IrRuSc2 in Fm-3m, no. 225
functional: r²SCAN
volume: 16 Å³ per atom

A15 AuTi3
functional: r²SCAN
volume: 16 Å³ per atom
expt.: volume = 16.54 Å³/atom (diffraction)

Sn5AuAg2P6 in I-42m, no. 121
functional: r²SCAN
volume: 23 Å³ per atom

tungsten(IV) oxide in P21/c, no. 14
functional: r2SCAN+U
volume: 12 Å³ per atom
expt.: volume = 11.09 Å³/atom (diffraction)

IrMgB in P6222, no. 180
functional: r²SCAN
volume: 13 Å³ per atom

Ga4ZnON4 in P3m1, no. 156
functional: r²SCAN
volume: 12 Å³ per atom

Ca2Ge3O8 in R-3m, no. 166
functional: HSE
volume: 12 Å³ per atom

SnAu2CdS4 in Pmma, no. 51
functional: r²SCAN
volume: 24 Å³ per atom

ReMo3K2O12 in R-3m, no. 166
functional: r²SCAN
volume: 13 Å³ per atom

Sc3C4 in Immm, no. 71
functional: r²SCAN
volume: 12 Å³ per atom

Sc6MoO12 in R-3
functional: r²SCAN
volume: 11 Å³ per atom

Li2Ag4Te3 in P2/c
functional: r2SCAN+D4
volume: 24 Å³ per atom

LaSr2 in P4/nmm, no. 129
functional: r²SCAN
volume: 50 Å³ per atom

VZnCuO4 in C2221, no. 20
functional: r2SCAN+U
volume: 14 Å³ per atom

GaCsSe2-mC64 in C2/c, no. 15
functional: r2SCAN+rVV10
volume: 32 Å³ per atom

LiSi3B in Pnma, no. 62
functional: r²SCAN
volume: 14 Å³ per atom

Hg3Bi2O6 in R-3c, no. 167
functional: r2SCAN+rVV10
volume: 21 Å³ per atom

Na2TiCl6 in P-3m1
functional: r2SCAN+rVV10
volume: 24 Å³ per atom

SrCeCu2O4 in P2/m
functional: r2SCAN+U
volume: 17 Å³ per atom

AlGa3Li2As2Te4 in Cm, no. 8
functional: r2SCAN+rVV10
volume: 26 Å³ per atom

CdTe2 in Pa-3
functional: r²SCAN
volume: 31 Å³ per atom

Nb2AsSe in P-6m2
functional: r2SCAN+rVV10
volume: 18 Å³ per atom

LiNi7O8 in Cmmm
functional: r²SCAN
volume: 9 Å³ per atom

K4Hf2(O2)F10 in C2/m
functional: r2SCAN+rVV10
volume: 18 Å³ per atom